cubic strontium ferrate(IV) | r²SCAN | maximum local magnetic moment: 3.21 μ_B | saturation magnetization: 0.82 T | abs((N_↑ − N_↓)/(N_↑ + N_↓)) at E_F: 13 % | E(lowest non-FM order) − E(FM): 7 meV per magnetic atom; vs expt.: ordered moment = 2.7 μB (cubic perovskite, for Fe, 77 K, stoichiometric, helical order), saturation moment per atom = 0.7 μB (in a saturating field, 4 K, pulsed-field magnetization along [111])
BaFe(SO4)2 (space group P-1) | r2SCAN+U (remark: the magnetic order is undecided) | maximum local magnetic moment: 3.49 μ_B | saturation magnetization: 0.00 T | E(lowest non-FM order) − E(FM): 0.0 meV per magnetic atom
spinel cadmium chromite (space group Fd-3m) | r2SCAN+U | maximum local magnetic moment: 2.49 μ_B | saturation magnetization: 0.87 T | E(lowest non-FM order) − E(FM): 2 meV per magnetic atom
orthorhombic Sr2CuCoN2 (space group Pmmm) | r²SCAN | maximum local magnetic moment: 1.41 μ_B | saturation magnetization: 0.00 T | E(lowest non-FM order) − E(FM): -353 meV per magnetic atom
monoclinic manganese trifluoride (MnF3) (space group C2/c) | r2SCAN+U | maximum local magnetic moment: 3.31 μ_B | saturation magnetization: 0.92 T | E(lowest non-FM order) − E(FM): 8 meV per magnetic atom; vs expt.: ordered moment = 4 μB (monoclinic, for Mn, 4.2 K)
tetragonal ScMn2Pd9 (space group P4/mmm) | r²SCAN | maximum local magnetic moment: 4.18 μ_B | saturation magnetization: 0.00 T | abs((N_↑ − N_↓)/(N_↑ + N_↓)) at E_F: 0.00 % | E(lowest non-FM order) − E(FM): -9 meV per magnetic atom
CoRu3 (space group Pm-3m) | r²SCAN | maximum local magnetic moment: 1.04 μ_B | saturation magnetization: 0.00 T | abs((N_↑ − N_↓)/(N_↑ + N_↓)) at E_F: 0.00 % | E(lowest non-FM order) − E(FM): -14 meV per magnetic atom
Bi2NiMnO6 (space group P21/c) | r2SCAN+rVV10 | maximum local magnetic moment: 2.61 μ_B | saturation magnetization: 0.51 T | E(lowest non-FM order) − E(FM): 4 meV per magnetic atom; vs expt.: Bi2NiMnO6 (monoclinic double perovskite, C2): saturation moment per atom = 0.41 μB (ceramic, 5 K, magnetic hysteresis loop)
orthorhombic Co2Pt (space group Pnma) | r²SCAN | maximum local magnetic moment: 2.13 μ_B | saturation magnetization: 1.32 T | abs((N_↑ − N_↓)/(N_↑ + N_↓)) at E_F: 72 % | E(lowest non-FM order) − E(FM): 127 meV per magnetic atom
Ti2TcCo (space group Fm-3m) | r²SCAN | maximum local magnetic moment: 1.00 μ_B | saturation magnetization: 0.00 T | abs((N_↑ − N_↓)/(N_↑ + N_↓)) at E_F: 0.00 % | E(lowest non-FM order) − E(FM): -27 meV per magnetic atom
orthorhombic Mn2Ni5Ge (space group Pbam) | r²SCAN | maximum local magnetic moment: 3.63 μ_B | saturation magnetization: 1.29 T | abs((N_↑ − N_↓)/(N_↑ + N_↓)) at E_F: 0.00 % | E(lowest non-FM order) − E(FM): 40 meV per magnetic atom
orthorhombic Y3RuO7 (space group C2221) | r²SCAN | maximum local magnetic moment: 1.56 μ_B | saturation magnetization: 0.00 T | E(lowest non-FM order) − E(FM): -15 meV per magnetic atom